hybrid DFT (HSE06) run on Pd-Al-In compound Pd9AlIn2 (Immm, no. 71) finished: computed energy band gap = 0.0 eV
DFT-PBEsol run on hexagonal CrSi2 finished: V/N = 12 A^3/atom; vs observed: volume = 12.02 Å³/atom (diffraction)
DFT-PBEsol run on yttrium scandium indium nitride YScIn2N4 (I4/mmm, no. 139), under 4 GPa finished: lowest Γ-point phonon frequency excluding acoustic modes (imaginary reported as negative) = 93.84 cm^-1
DFT-PBEsol run on BiSbIn2O6 (Pmn21, no. 31), uniaxial strain ∥ [001]: +1% (remark: without LO-TO splitting) finished: maximum zone-center phonon frequency (no LO-TO splitting) = 555 cm^-1
DFT (r2SCAN) run on magnesium zinc oxide Mg3ZnO4 (P-43m, no. 215) finished: direction-averaged lattice contribution to the thermal conductivity at 300 K = 42.25 W/(m K), average lattice thermal conductivity of the isotopically pure crystal at 300 K = 45.95 W/(m K)
DFT (r2SCAN) run on cesium potassium sodium fluoride Cs2KNa3F6 (C2, no. 5) finished: V/N = 19 A^3/atom
DFT (r2SCAN) run on Y4NS3 (Cmmm, no. 65) finished: formation energy = -2.2 eV/atom
SevenNet-0 (machine-learned potential) run on Y4P3Se (I4/mmm, no. 139) finished: formation energy = -1.7 eV/atom
DFT (r2SCAN) run on HfPtSi (F-43m), at 5 GPa finished: V/N = 18 A^3/atom; vs observed: HfPtSi (Pnma) at ambient pressure: volume = 15.91 Å³/atom (diffraction)
HISS run on Hg4CdSe4Te (Cm, no. 8) finished: computed energy band gap = 0.4 eV
DFT (r2SCAN) run on Ru4Ca2Sr2SiGe3 (I4mm, no. 107), (001) biaxial strain, ε = +0.8% finished: lowest Γ-point phonon frequency excluding acoustic modes (imaginary reported as negative) = 100.3 cm^-1
DFT (r2SCAN) run on spinel Al2MgSe4 finished: relative permittivity ε_r (electronic contribution, averaged over directions) = 6.062, orientationally averaged refractive index in the long-wavelength limit = 2.462, refractive index difference n_e − n_o = 0.000